CaHOBr [No. 186]; GGA-PBEsol; hole conductivity effective mass (directional harmonic mean) 0.962 m₀; Hill-averaged shear modulus G_H 19.84 GPa; VRH-averaged elastic modulus E 51.70 GPa; elastic stiffness coefficient c11 81.05 GPa; elastic stiffness coefficient c12 34.93 GPa
CuKCs4O2S [No. 123]; SevenNet-l3i5 (machine-learned potential); wavenumber of the lowest-lying optical phonon at the Brillouin zone centre (negative if imaginary) -48.37 cm⁻¹
Al2SbP [I-42d], at 2 GPa; r²SCAN; photon energy at which the absorption coefficient reaches 10 μm⁻¹ 2.688 eV; reflectivity at 589 nm 30.31 %; refractive index at 589 nm 3.439; imaginary refractive index (589 nm) 0.186; refractive index at 193 nm 1.303; imaginary refractive index (193 nm) 2.551
GeTe3 [P4/mmm]; HSE (remark: doubtful); electronic density of states near the Fermi level (within about 0.2 eV) 0.296 states/eV per atom; ⟨v_F⟩ 14.62 10⁵ m/s
VMo8 [I4/mmm], +0.8% biaxial strain in the (001) plane; PET-OMat-S (machine-learned potential); cell volume per atom 15.7 Å³ per atom
GdC2 [No. 12]; HSE; incompressibility 113 GPa
MoW3Se4Te4 [No. 6], under biaxial strain of -3% in the (001) plane; r²SCAN+D3(BJ); unit-cell edge length a 5.920 Å; lattice parameter b 3.283 Å; lattice parameter c 14.34 Å; volumetric mass density 8.783 g cm⁻³; average nearest-neighbor distance 2.605 Å; shortest W–neighbor distance in the first coordination shell 2.499 Å
In2S3 [R-3c], +1.8% shear strain between [11-20] and [1-100]; GGA-PBEsol; hole conductivity effective mass (directional harmonic mean) 0.653 m₀; strain energy E_s 0.586 meV atom⁻¹; shearing stress (τ) 0.477 GPa
VTi4Ge3 [No. 140]; r²SCAN; formation energy -0.70 eV per atom
GaAlPAs [Pmm2]; LC-ωPBE; computed E_gap 6.08 eV
InNi2PdSb [No. 156], under biaxial strain of +1% in the (0001) plane; HSE; computed E_gap 0.00 eV
SnHf4S7Se3 [No. 156], ε_[11-20] = +0.8%, uniaxial; PET-OMat-S+D3(BJ) (machine-learned potential); strain energy E_s 0.547 meV atom⁻¹; applied uniaxial stress (σ > 0 for tension) 0.955 GPa
In5Cu2Ag [No. 8], under biaxial strain of -2.4% in the (001) plane; GGA-PBEsol (remark: doubtful: the k-mesh, or the interpolation on it, may be too coarse); electronic density of states near the Fermi level (within about 0.2 eV) 0.325 states/eV per atom
Sn3CdPb2S6 [No. 12]; N12-SX; photon energy at which the absorption coefficient reaches 10 μm⁻¹ 1.345 eV; reflectivity at 589 nm 48.95 %; refractive index at 589 nm 5.333; imaginary refractive index (589 nm) 1.296; refractive index at 193 nm 0.967; imaginary refractive index (193 nm) 2.041
Co2CrB4 [No. 71]; PET-OMat-S (machine-learned potential); cell volume per atom 7.7 Å³ per atom
HgRb2Cs2Sb2 [No. 166], under biaxial strain of -2% in the (0001) plane; r²SCAN; electron effective mass m* 0.30 m₀
Ni [No. 166]; vdW-DF-cx; electronic density of states near the Fermi level (within about 0.2 eV) 1.796 states/eV per atom; ⟨v_F⟩ 2.159 10⁵ m/s; spin polarization near E_F -80.98 %; highest spin moment of any atom 0.635 Bohr magnetons; vs experiment: Ni (Fm-3m): ordered moment 0.6 μB (for Ni, reduced to saturation at 0 K)
NbTa3Zr2N2 [No. 99]; r²SCAN+SOC; cell volume per atom 15.4 Å³ per atom
V2N [No. 141]; PBEsol+SOC; electronic density of states near the Fermi level (within about 0.2 eV) 0.877 states/eV per atom
NbCrSr2O6 [No. 225], alternating spin-up and spin-down (001) planes; r²SCAN; total magnetic moment per atom 0.00 μB/atom
KNaPuCl6 [Cm]; PBEsol+SOC; highest spin moment of any atom 3.837 Bohr magnetons; maximum absolute local orbital moment 2.925 Bohr magnetons
Ti4Sr3BaO12 [No. 38], lattice parameters set to BaSr3Zr4O12 values; SG4 (remark: doubtful); hole conductivity effective mass (directional harmonic mean) 1.344 m₀
ScSiSe3 [R-3]; vdW-DF3-opt2; electron effective mass m* 0.98 m₀
CoHgCsH6 [No. 149], at p = 3 GPa; r²SCAN; electron effective mass m* 1.05 m₀
GaKSe2 [No. 122], lattice parameters set to KInSe2 values; DD-r²SCANH; computed min. direct gap 2.962 eV
H4MnAs3NS6 [No. 146]; r²SCAN; highest spin moment of any atom 4.441 Bohr magnetons
BaZnInGa2 [Imm2]; rMS-RPBEl; electronic density of states near the Fermi level (within about 0.2 eV) 0.394 states/eV per atom
Al12W2NbTi [No. 47]; PET-OMAD-S (machine-learned potential); incompressibility 127 GPa
PuGe3 [Pm-3m]; MACE-MPA-0 (machine-learned potential) (remark: not the ground state); cell volume per atom 19.5 Å³ per atom
Ni2Co4WMo [No. 65]; HSE; electronic density of states near the Fermi level (within about 0.2 eV) 0.525 states/eV per atom
AgSb2F12 [No. 2], under biaxial strain of -0.8% in the (001) plane; r²SCAN+D3(BJ); unit-cell edge length a 5.035 Å; lattice parameter b 5.381 Å; lattice parameter c 8.645 Å; volumetric mass density 4.607 g cm⁻³; average nearest-neighbor distance 1.912 Å; shortest Ag–neighbor distance in the first coordination shell 2.115 Å; vs experiment: AgSb2F12 (P-1): a = 5.224, b = 5.467, c = 8.779 Å (single crystal, single-crystal X-ray diffraction, on the paper's own axes)
gamma′-MoU2; PBEsol+D3(BJ)-ATM+SOC; formation energy 0.07 eV per atom